With HSE12s+SOC, we obtain for Ba3InO (Pm-3m) a DOS within ~0.2 eV of E_F of 0.875 states/eV per atom. Calculations on L12 Pd3Sn (Pm-3m) with r2SCAN yield a cell length a of 4.008 angstrom, a mass density of 11.30 g/cc, an average nearest-neighbor distance ⟨d_NN⟩ of 2.834 angstrom and a mean Sn–neighbor distance (12 nearest neighbors) of 2.834 angstrom. In experiments on it, a = 3.967 Å (diffraction).